DFT (PBEsol) run on FeCoSi in P63/mmc finished: density = 7.430 g/cm³, mean distance to the nearest neighbour = 2.309 Å, lattice constant a = 3.904 Å, lattice constant c = 4.838 Å, mean distance from the Si site to its 11 nearest neighbours = 2.450 Å
SCAN run on Co2GaGe in Fm-3m, cubic, +1.5% uniaxial strain along [111] finished: density of states within about 0.2 eV of the Fermi level = 0.323 states/eV per atom, mean Fermi velocity = 6.196 10⁵ m/s, spin polarisation near the Fermi level = 21.87 %, largest spin moment on one atom = 0.826 μB, energy relative to the unstrained cell = 0.711 meV/atom, uniaxial stress, positive in tension = 1.588 GPa
HISS run on C16H24Cl2N2O4 in P-1, +2% biaxial strain in the (001) plane, other dimensions held finished: theoretical smallest direct gap = 2.962 eV
MACE-MPA-0 (machine-learned potential) run on Hg2Mg3S4Se in I-4m2 finished: energy of formation = -0.87 eV per atom
r2SCAN meta-GGA run on LaMn2Si2C in P4/mmm, spins alternating (001) planes (remark: doubtful: it includes the strain energy of another functional's geometry) finished: energy relative to the ferromagnetic start = -14.20 meV per Mn atom
SevenNet-l3i5 (machine-learned potential) run on AgLaO3 in Pm-3m, cubic finished: energy of formation = -1.47 eV per atom
DFT (PBEsol) run on RuSb in Pnma, orthorhombic finished: theoretical band gap = 0.00 eV [observed: band gap = 0 eV (a metal, no gap)]
MACE-MPA-0 (machine-learned potential) run on Mn7Ru in Im-3m, cubic finished: volume = 11.8 Å³ per atom
HSE06 hybrid DFT run on CInSc2Y in P4/mmm, tetragonal (remark: doubtful: it includes the strain energy of another functional's geometry) finished: energy of formation = -0.77 eV per atom
r2SCAN meta-GGA run on Pb5S2SeTe2 in I4mm, tetragonal, +1% biaxial strain in the (110) plane finished: hole mass (harmonic mean over directions) = 0.290 m_e, energy relative to the unstrained cell = 1.672 meV/atom, mean in-plane stress, positive in tension = 0.866 GPa
PBEsol+DMFT run on Al3NiTi in P3m1, trigonal finished: theoretical band gap = 0.00 eV
r2SCAN meta-GGA run on MgNa4Se8Si2Zn in Amm2, orthorhombic, at 2 GPa finished: theoretical smallest direct gap = 1.777 eV
HSE06 hybrid DFT run on SrMgO2 in Cmcm finished: mean electron mass = 0.36 electron masses
HSE06+D3 run on O1-NiO2 in P-3m1, -1.6% uniaxial strain along [1-100] finished: theoretical band gap = 2.69 eV
PBEsol+D3(BJ) run on AlGaS3 in Cmc21, orthorhombic, -2.25% biaxial strain in the (010) plane finished: theoretical band gap = 2.65 eV
GW (G₀W₀@r2SCAN) run on BrCl3O4Pb4Sr2 in P1, triclinic finished: theoretical band gap = 3.54 eV
r2SCAN meta-GGA run on Cs2FeBrF6 in I4/mmm, spins alternating (110) planes finished: density = 4.295 g/cm³, mean distance to the nearest neighbour = 2.192 Å
mBEEF run on Mg2MnZr2 in I4/mmm, tetragonal, -3% uniaxial strain along [110], other dimensions held finished: density of states within about 0.2 eV of the Fermi level = 0.695 states/eV per atom
DFT (PBEsol) run on GaNi6Si in P4/mmm, tetragonal finished: density = 8.751 g/cm³, mean distance to the nearest neighbour = 2.442 Å, lattice constant a = 3.496 Å, lattice constant c = 6.986 Å, mean distance from the Ga site to its 12 nearest neighbours = 2.498 Å
DFT (PBEsol) run on AsCuFeS6Sb in R3, rhombohedral finished: density = 4.574 g/cm³, mean distance to the nearest neighbour = 2.262 Å, lattice constant a = 6.099 Å, lattice constant c = 17.19 Å, mean distance from the S site to its 2 nearest neighbours = 2.264 Å
GAM run on AgClK2 in Cmcm, orthorhombic finished: volume = 36.4 Å³ per atom
DFT (PBEsol) run on beta-Li3TaO4 in C2/c, -3% uniaxial strain along [100] (remark: doubtful) finished: mean electron mass = 1.60 electron masses
r2SCAN meta-GGA run on CaO4Zn3 in Cm, monoclinic (remark: doubtful) finished: hole mass (harmonic mean over directions) = 0.920 m_e
DFT (PBEsol) run on MoAu8 in I4/mmm finished: density of states within about 0.2 eV of the Fermi level = 0.762 states/eV per atom, spin polarisation near the Fermi level = 5.76 %, shear modulus (Hill average) = 20.95 GPa, Young's modulus (Hill average) = 60.42 GPa, elastic constant C11 = 198.6 GPa, elastic constant C12 = 152.2 GPa
BEEF-vdW run on NbV2C2 in R-3m, on the lattice of HfV2C2 finished: density of states within about 0.2 eV of the Fermi level = 0.599 states/eV per atom
DFT (PBEsol) run on S3SeTe4Zn8 in C2, monoclinic finished: mean electron mass = 0.11 electron masses
DFT-LDA run on BiSbU in P4/nmm, tetragonal, +3.6% biaxial strain in the (001) plane finished: density of states within about 0.4 eV of the Fermi level = 2.464 states/eV per atom, largest spin moment on one atom = 2.039 μB
r2SCAN meta-GGA run on NiGe in C2/m finished: energy of formation = -0.14 eV per atom
r2SCAN meta-GGA run on Mo14NbTi in Cmmm, orthorhombic, -1.5% uniaxial strain along [001] (remark: doubtful) finished: energy relative to the unstrained cell = 3.398 meV/atom
r2SCAN-L run on Cu2HgSiSeTe3 in Cm, Cm order with 50% unlike pairs (remark: doubtful: it includes the strain energy of another functional's geometry) finished: energy relative to the Cm order with 67% unlike pairs = 75.22 meV/atom
PET-OMat-S (machine-learned potential) run on Sc3Co2Zn in P4/mmm finished: shear modulus (Hill average) = 46.51 GPa, Young's modulus (Hill average) = 120.2 GPa, elastic constant C11 = 162.2 GPa, elastic constant C12 = 77.72 GPa, elastic constant C13 = 67.66 GPa, elastic constant C33 = 127.6 GPa
DFT (PBEsol) run on IrCu12Ga3 in P4/mmm finished: density of states within about 0.4 eV of the Fermi level = 0.341 states/eV per atom